Simulation summary

Compound; Symmetry; experiment; Functional; Average volume per atom [Å^3/atom]
corundum-type Ti2O3; R-3c; volume 10.44 Å³/atom (diffraction); MACE-MPA-0 (machine-learned potential); 11